Compound	Symmetry	Case	Theory	Remark	Magnetic moment per atom [μ_B/atom]	experiment
CrAsS4	C2/m	started as C2	rVV10	-	0.5	-
Ta2MnRu3	No. 123	-	PBEsol	-	0.7	-
CsCrSO6	No. 149	lattice parameters set to CsMoSO6 values	PBEsol	-	0.1	-
Sr2ZrRuO6	No. 225	-	PBEsol	-	0.2	-
GdIn4	P21/m	-	HSE06	-	1.5	-
CrSeBr	C2/m	spins 120° spiral	HSE12	-	0.0	-
FeNi12Ag3	No. 123	-	r2SCAN	-	0.7	-
Mg7CuO8	No. 166	P = 15 GPa	r2SCAN	-	0.1	-
MnFe2PdNi2	No. 47	P = 4.5 GPa	PBEsol	-	0.0	-
Ni3FePt4	No. 123	-	r2SCAN	-	0.9	-
Fe5Co4Ni	No. 83	[100], [001] shear strain component = +1.5%	PBEsol	-	2.1	unstrained Fe5Co4Ni (alloy, Im-3m): saturation moment per atom 2.126 μB (300 K, VSM saturation at room temperature)
cubic ZrCuF6	-	-	LDA	-	0.1	-
Ca2ScMoO6	No. 12	-	HSE06	doubtful	0.1	-
CoAu2AgIn2	No. 160	-	r2SCAN	-	0.4	-
Fe7Pd9	No. 139	+1% equibiaxial strain in (110)	HSE06	not the ground state	0.3	-
cupric chloride (CuCl2)	-	2D sheet, uniaxial ΔL/L_0 = -1.2% along the in-plane direction orthogonal to a shortest lattice vector	r²SCAN+D4	-	0.3	-
CrMo2O8	No. 164	-	r²SCAN+rVV10+SOC	-	0.2	-
FeCoNi2	No. 44	-	MVS	-	1.5	-
PtCo	No. 166	lattice parameters set to PtRu values	PBEsol	-	1.1	unstrained PtCo (CuAu type, P4/mmm): saturation moment per atom 1 μB (0 K, ordered state)
TaNbRuCo3	No. 160	-	r2SCAN	-	0.8	-
KAgMnCl6	No. 149	-	HISS	-	0.3	-
Pb2MnWO6	Fm-3m	-	TASK	-	0.5	-
CrAsSe	No. 29	moments alternating up-down-up-down	LDA+U	-	0.0	-
Cd2CrAl3O8	No. 166	-	r2SCAN	-	0.2	-